When rhombohedral ordered LiTa<sub>0.5</sub>Nb<sub>0.5</sub>O<sub>3</sub> [R-3, No. 148] (at p = 6 GPa) is calculated with HSE06@PBE, the theoretical minimum direct energy gap is 4.934 eV.

When ferruccite (NaBF4) [Cmcm] is calculated with PBE, the average volume per atom is 13 Å3/atom. Experiment gives NaBF4 (Cmcm) a volume of 12.11 Å³/atom (diffraction).